DFT results

When HfTi2CN2 [Immm, orthorhombic] ((100) biaxial strain, ε = -2.4%) is calculated with PET-OMat-S (machine-learned potential), the mean atomic volume is 10.3 A^3/atom.
We ran PET-MAD-S 1.6 (machine-learned potential) on Mg2TiSiO6 [R3] (-2% uniaxial strain along [1-100]) and found that its E(ε) − E(0) is 3.851 meV atom⁻¹ and its axial stress under uniaxial loading (tensile positive) is -6.549 GPa.
We ran MACE-MPA-0 (machine-learned potential) on CuCd4As3 [P-6m2] (at 1.5 GPa) and found that its mean atomic volume is 22.9 A^3/atom.
When Ge2SSe [Pmm2, orthorhombic] is calculated with PET-OMat-S (machine-learned potential), the mean atomic volume is 22.5 A^3/atom.
When TiNiO3 [R3c, rhombohedral] ((0001) biaxial strain, ε = +2%) is calculated with PBE, the mean atomic volume is 10.4 A^3/atom. As measured, unstrained TiNiO3 (R-3) has a volume of 10.11 Å³/atom (diffraction).
When AlB2-type Ni2Th is calculated with r2SCAN, the formation energy is -0.37 eV/atom.
When cubic WO3 (under biaxial strain of +3% in the (001) plane, other dimensions fixed) is calculated with PBE (remark: without LO-TO splitting), the highest-frequency Γ mode without LO–TO splitting is 525 cm^-1.
We ran PBEsol on Pb2HfNbO6 [Fm-3m] and found that its formation energy is -2.35 eV/atom.
When TlInCo4 [P-6m2, hexagonal] is calculated with PBEsol, the density of electronic states g(E) within roughly 0.2 eV on either side of the Fermi level is 1.792 states/eV per atom, the DOS spin polarization near EF is -68.18 % and the max. atomic spin moment ms is 1.443 μB.
When Ge3TiO8 [C2/m, monoclinic] is calculated with TPSS (remark: doubtful: it includes the strain energy of another functional's geometry), the formation energy is -2.05 eV/atom.
When Si5GeN8 [Pm, monoclinic] ((001) biaxial strain, ε = -3%) is calculated with GFN1-xTB (tight binding), the orientationally averaged effective hole mass (harmonic average) is 2.089 m0, the E(ε) − E(0) is 21.59 meV atom⁻¹ and the mean in-plane stress σ∥ (positive = tensile) is -10.19 GPa.
When Mg3HgS3Se [P3m1, trigonal] is calculated with PBE (remark: without LO-TO splitting), the highest-frequency Γ mode without LO–TO splitting is 358 cm^-1.
We ran MS2 on Sc3BPb [Pm-3m] and found that its density of electronic states g(E) within roughly 0.2 eV on either side of the Fermi level is 0.230 states/eV per atom.
We ran PBE on MoVO5 [I4mm, tetragonal] and found that its formation energy is -2.06 eV/atom.
When t-HfO2 ((001) biaxial strain, ε = +2%) is calculated with GW (G₀W₀@LDA), the calculated lowest direct bandgap is 6.251 eV. In the lab, unstrained HfO2 (monoclinic, P21/c) shows a smallest direct gap of 5.61 eV (powder, 300 K, diffuse reflectance).
We ran PBEsol on W3MoO12 [I4mm] (+0.5% biaxial strain in the (001) plane) and found that its E(ε) − E(0) is 0.866 meV atom⁻¹ and its mean in-plane stress σ∥ (positive = tensile) is 2.269 GPa.
When Sn3N2P2 [P21/m] is calculated with PBEsol, the density of electronic states g(E) within roughly 0.4 eV on either side of the Fermi level is 0.070 states/eV per atom, the polycrystalline shear modulus in the Voigt-Reuss-Hill approximation is 33.26 GPa and the VRH Young's modulus is 83.28 GPa.
When Sn2Si6C5Ge3 [P3m1, trigonal] (shear strain of +4.5% between the [1-100] and [0001] directions) is calculated with vdW-DF-cx, the calculated band gap is 0.00 eV.
When InPd3 [Pm-3m, cubic] is calculated with revPBE, the mean atomic volume is 16.9 A^3/atom.
We ran PBEsol on SiGe11 [P3m1, trigonal] and found that its mean atomic volume is 23.5 A^3/atom.
When V3Zr3C4 [P3m1, trigonal] (in the unit cell of Zr3Ti3C4) is calculated with PBEsol, the mean nearest-neighbour (NN) spacing is 2.145 angstrom and the first-shell ⟨d⟩ at the V site is 2.113 angstrom.
When a nanosheet of MoWS4 (uniaxial strain of +0.75% parallel to the shortest primitive vector) is calculated with PBE, the E(ε) − E(0) is 0.588 meV atom⁻¹ and the uniaxial membrane stress (negative in compression) is 0.955 N/m.
We ran r2SCAN on RbH [Fm-3m, cubic] (in the unit cell of CsH) and found that its calculated lowest direct bandgap is 3.349 eV. Experiment gives unstrained RbH (Fm-3m) an optical gap of 4.91 eV (at an unstated temperature, by optical transmission).
When a nanosheet of W2Te3S (strained +1.5% along both in-plane axes) is calculated with HSE06 (remark: doubtful), the E_vac − E_VBM is 5.44 eV.